First-principles data

In3GaS4, two-dimensional (2D) nanosheet, ε_biax = +0.5% in plane | HSE03 (remark: doubtful) | ionization energy 6.81 eV
rhombohedral Rb3CuO2 (#167), [0001]–[11-20] shear strain: +1.5% | GGA-PBE | energy relative to the unstrained structure 0.159 meV/atom
monoclinic ScInAlN3 (#15) | PET-OMAD-S (machine-learned potential) | isotropic aggregate V_S 4.540 km/s | Debye temperature from elastic constants 679.3 K
tetragonal Sr4NiV2O10 (#139) | PBE+U | volume per atom 12.7 Å3/atom
tetragonal Co2Cu (#140) | GGA-PBE | electronic density of states near the Fermi level (within about 0.2 eV) 1.078 states/eV per atom | spin polarization near E_F -69.29 % | maximum local spin moment 1.687 μ_B
LiCoAs (P4/nmm) | AM05 | electronic density of states near the Fermi level (within about 0.2 eV) 0.795 states/eV per atom
MgZn2Te3 (Imm2) | GGA-PBE | volume per atom 31.0 Å3/atom
hexagonal CaCdAsI (#187) | MACE-MPA-0 (machine-learned potential) | formation enthalpy -0.66 eV per atom
SnSi5Ge6 (P-4m2) | GGA-PBE | directionally averaged hole effective mass (harmonic mean) 0.128 m0
hcp copper, biaxial ε_∥ = +2%, (11-20) plane | MEAM (force field) | volume per atom 12.1 Å3/atom; vs experiment: unstrained Cu (Fm-3m): volume = 11.83 Å³/atom (diffraction)
tetragonal HfWS4 (#115) | GGA-PBEsol | D_calc 7.541 g/cc | average nearest-neighbor distance 2.481 Å | cell length a 4.209 Å | lattice parameter c 6.098 Å | mean bond length between the W site and its 4 nearest neighbours 2.435 Å
tetragonal silver gallium telluride (AgGaTe2) (#140) | GGA-PBEsol | D_calc 7.203 g/cc | average nearest-neighbor distance 2.847 Å | cell length a 8.386 Å | lattice parameter c 5.674 Å | mean bond length between the Ag site and its 4 nearest neighbours 2.847 Å; vs experiment: AgGaTe2 (chalcopyrite, I-42d): density = 6.05 g/cm³ (X-ray)
rhombohedral BiAlO3 (R3c), at 2.5 GPa | PET-OMat-S (machine-learned potential) | volume per atom 11.2 Å3/atom
tetragonal Na2MnCoAs2 (#115), biaxial ε_∥ = +1.6%, (110) plane | WC (remark: doubtful) | electronic density of states near the Fermi level (within about 0.2 eV) 0.620 states/eV per atom | spin polarization near E_F 22.84 % | maximum local spin moment 2.792 μ_B
chalcopyrite CuGaTe2 (I-42d) | rSCAN | volume per atom 27.2 Å3/atom
monoclinic Li2MnGaO4 (#5) | PBE+U | cell length a 9.832 Å | unit cell dimension b 8.670 Å | lattice parameter c 5.325 Å | ∠(a, c) of the conventional cell 96.50 degrees
rhombohedral PtNi3Al4 (#146) | MACE-MPA-0 (machine-learned potential) | G_VRH 73.98 GPa | VRH-averaged elastic modulus E 193.1 GPa | c11 260.3 GPa | c12 114.1 GPa | c13 121.0 GPa | c33 252.4 GPa
monoclinic In3Ga2AlN6 (#8) | PBE+D3 | effective mass of electrons 0.11 m0
SiS2 (Pa-3) | PBE+D3(BJ) | formation enthalpy -0.36 eV per atom; vs experiment: SiS2 (Ibam): formation enthalpy = -250.6 kJ/mol (298 K)
monoclinic BaPbN2C2S2Cl2 (#6), uniaxial [010] strain of -1.6% | LDA | effective mass of electrons 0.81 m0
monoclinic Mg10TlIn (#5) | revTPSS (remark: doubtful: it includes the strain energy of another functional's geometry) | formation enthalpy -0.04 eV per atom
trigonal HfZrCrN3 (#156) | AM05 (remark: not the ground state) | magnetic moment 0.31 Bohr magnetons per atom
hexagonal beryllium (Be) (#194) | PET-MAD-S 1.6 (machine-learned potential) | lowest ω_opt(Γ) (< 0 if imaginary) 464.0 cm⁻¹
SrHfBi2Sb2 (Aem2), -1.5% biaxial strain in the (100) plane | GGA-PBEsol (remark: doubtful) | energy relative to the unstrained structure 4.835 meV/atom